With r²SCAN, we obtain for neutral V(W) in monoclinic K2WO3S in C2/m (vs. pure elements, 28 atoms/cell) an E_form of 4.27 eV.

With GGA-PBEsol, we obtain for neutral V(Te) in trigonal Zr6IrTe2 in P31m (vs. pure elements, 27 atoms/cell) an E_form of 4.26 eV.

Calculations on a (11-20) slab of trigonal Lu2O2Se (lutetium oxyselenide) in P-3m1 (7.4 Å thin film) with HSE12 yield an EA of 2.01 eV.

With r²SCAN, we obtain for Mg substituting for Bi in CoBiAsO5 in P-1 (1 in 4) a unit-cell edge length a of 5.199 Å, a lattice parameter b of 6.750 Å, a c-axis length of 6.768 Å, an avg. dopant–NN distance (5 neighbors) of 2.069 Å and a relative change in volume per atom of -3.051 %.

Calculations on a (10-10) slab of hexagonal ZrNiGe in P6_3mc (3.5 Å thin film) with GGA-PBEsol yield a WF of 4.71 eV.

With HSE12s, we obtain for a (110) slab of cubic K3CrH6 in Fm-3m (8.9 Å thin film) a magnetic moment of 0.30 μ_B/atom.

Calculations on Ni(Nb) in rhombohedral potassium niobate in R3m (doped with 25% nickel) with r²SCAN yield a largest local magnetic moment (spin contribution) of 0.110 μB.

With r²SCAN, we obtain for Mo(Al) (site 3 of 3) in hexagonal WAl5 in P6_322 (1 out of 30) a unit-cell edge length a of 4.870 Å, a c-axis length of 8.857 Å, an avg. dopant–NN distance (12 neighbors) of 2.773 Å and a relative change in volume per atom of 0.120 %.

Calculations on hexagonal BaNiO3 (barium nickelate) in P6_3mc with GGA-PBEsol yield an enthalpy of formation of -1.78 eV per atom.

With DD-RSH-CAM, we obtain for orthorhombic LiAlSi2O6 in C222 a calculated bandgap energy of 9.78 eV.

Calculations on a (110) slab of tetragonal Ti3Ta2Ru4Co in P4mm (6.4 Å thin film) with HSE06 yield a WF of 4.64 eV.

With HISS, we obtain for a (010) slab of monoclinic Na3SbCo2O6 in C2/m (13.6 Å thin film) (remark: doubtful: it includes the strain energy of another functional's geometry) a surface energy σ of 0.84 J/m².

Calculations on N(O) in cubic YAgPd6O8 in Pm-3 (1 out of 16) with GGA-PBEsol yield an energy of substitution of 2.51 eV.

With rMS-RPBEl, we obtain for Hf substituting for La in La2Ir2Cu in C2/m (1 in 12) (remark: doubtful: it includes the strain energy of another functional's geometry) an energy of substitution of 0.26 eV.

Calculations on BaBi2O6 in P-31m with DD-r2SCANH yield a calculated largest gap near E_F of 3.784 eV and a calculated HOMO-LUMO gap of 3.784 eV. In the lab, it shows a band gap of 2.6 eV (powder, 295 K, diffuse reflectance).

Calculations on a (10-11) slab of rhombohedral Ag4Sn2Se5 in R-3m (3.6 Å thin film) with BLYP yield a WF of 5.05 eV.

With vdW-DF2, we obtain for a (101) slab of CoIn2 (approximately 8 Å thick, with Ir on the outermost Co sites) a WF of 4.23 eV.

Calculations on orthorhombic Ag2GeTe3 in Cmc2_1 with SevenNet-0 (machine-learned potential) yield a Debye temperature (elastic) of 114.8 K.

Calculations on tetragonal Sr2Pt4Ga3Sn in P-4m2 with r²SCAN yield a unit-cell edge length a of 4.477 Å and a c-axis length of 10.28 Å.

Calculations on Se substituting for S (next to 3 W) in a sheet of TaW2SnS8 (1 in 32) with HSE06 (remark: doubtful: the cell isn't fully relaxed) yield an energy of substitution of 0.28 eV.

With PET-OMAD-S+D3(BJ) (machine-learned potential), we obtain for a freestanding sheet of monoclinic ScSbSe3 in P2_1/m (2-layer-thick film) a cleaving energy of 0.56 J/m².

Calculations on the (110) surface of WPd5Cu4 in P4/mmm (7.9 Å film) with SOGGA (remark: doubtful: it includes the strain energy of another functional's geometry) yield a surface energy σ of 2.18 J/m².

Calculations on Ag(Au) in hexagonal LaAuBi in P6_3/mmc (1 out of 12) with PET-OMAD-S+D3(BJ) (machine-learned potential) yield an energy of substitution of 0.42 eV.

Calculations on tetragonal Hg2SiTe4 in I-42m with GGA-PBEsol yield a Debye temperature (elastic) of 141.9 K.